B2 PdIn, -2% biaxial strain in the (111) plane / r²SCAN / volume: 17 Å³/atom
cubic Zn4OTe3 in P-43m, no. 215, +3% biaxial strain in the (001) plane / r2SCAN+SOC / volume: 24 Å³/atom
ScSb in P63/mmc, at 1 GPa / LDA / volume: 24 Å³/atom; vs experiment: ScSb (Fm-3m) at ambient pressure: volume = 25.05 Å³/atom (diffraction)
CuZnHgBS4 in I-4 / HSEsol / volume: 17 Å³/atom
tetragonal Cu3ZnAl2 in P4/mmm, no. 123 / MACE-MPA-0 (machine-learned potential) / volume: 13 Å³/atom
Al4Se3S3 in Cm, -1% uniaxial strain along [001] / rVV10 / volume: 22 Å³/atom
tetragonal CdNbPt2 in P4/mmm, no. 123 / r²SCAN / volume: 17 Å³/atom
trigonal La2CCl2 in P-3m1, no. 164 / rVV10 / volume: 26 Å³/atom
Pd2Cu3In in P-62m / AM05 / volume: 14 Å³/atom
orthorhombic HfGeO4 (hafnium germanate) in Cmmm, no. 65 / rMS-RPBEl / volume: 11 Å³/atom; vs experiment: HfGeO4 (I41/a): volume = 10.34 Å³/atom (diffraction)
orthorhombic SrPdAs in Cmcm, no. 63 / PET-OMAD-S (machine-learned potential) / volume: 23 Å³/atom
TiAgB in Cmcm, -1.2% biaxial strain in the (100) plane / MACE-MPA-0 (machine-learned potential) / volume: 13 Å³/atom
monoclinic Cs2WO2S2 in C2/c, no. 15 / GGA-PBEsol / volume: 28 Å³/atom
tetragonal RuRh3Pt4 in P4/mmm, no. 123 / PET-OMAD-S (machine-learned potential) / volume: 14 Å³/atom
tetragonal Ti4Fe in I4/m, no. 87, at 3 GPa / r2SCAN-L / volume: 15 Å³/atom
cubic GaNbO4 (gallium niobate) in F-43m, no. 216, +0.75% uniaxial strain along [110] / PET-OMat-S (machine-learned potential) / volume: 26 Å³/atom; vs experiment: unstrained GaNbO4 (C2): volume = 12.59 Å³/atom (diffraction)
tetragonal Al2GeS in I-42d, no. 122, -1% biaxial strain in the (110) plane / LDA / volume: 21 Å³/atom
rhombohedral BiGaF6 in R-3, no. 148, -0.5% biaxial strain in the (11-20) plane / GGA-PBEsol / volume: 15 Å³/atom
cubic ZrHfZn4 in F-43m, no. 216 / r2SCAN+rVV10 / volume: 16 Å³/atom
orthorhombic InGa2AlP4 in Pmm2, no. 25 / PET-OMAD-S (machine-learned potential) / volume: 21 Å³/atom
hexagonal Ta2GaB in P63/mmc, no. 194 / GGA-PBEsol / volume: 15 Å³/atom
trigonal TaPt2SSe5 in P3m1, no. 156, at 3 GPa / rVV10 / volume: 21 Å³/atom
tetragonal BaCaLa2Cu in P4/mmm, no. 123 / r²SCAN / volume: 40 Å³/atom
tetragonal MgHg2MnTe4 in P-4m2, no. 115 / HISS (remark: not the ground state) / volume: 34 Å³/atom